formula, symmetry, functional, mean atomic volume [A^3/atom], experiment
Al2SeO6, No. 18, HSE06, 8.8, -
Sr4FeCu2ZnGe4, No. 156, r2SCAN, 24.0, -
ZrMoO5, No. 14, r2SCAN, 12.9, -
CuFeO2, Pmc21, HSE06, 11.9, CuFeO2 (R-3m): volume 11.41 Å³/atom (diffraction)
AlZr3N5, No. 11, r2SCAN, 12.8, -
TiCr2In, No. 51, r2SCAN, 16.3, -
Be19SiO2N10, P63/mmc, r2SCAN, 7.2, -
MgNiGeO4, No. 74, HSE06, 10.3, -
Fe9Sn, P4/mmm, r2SCAN, 12.8, -
GdIn2O4, P63cm, r2SCAN, 14.6, -
IrWSe5, No. 2, r²SCAN+rVV10, 22.4, -
Mg4Ru2O9, P-3c1, r2SCAN, 10.4, -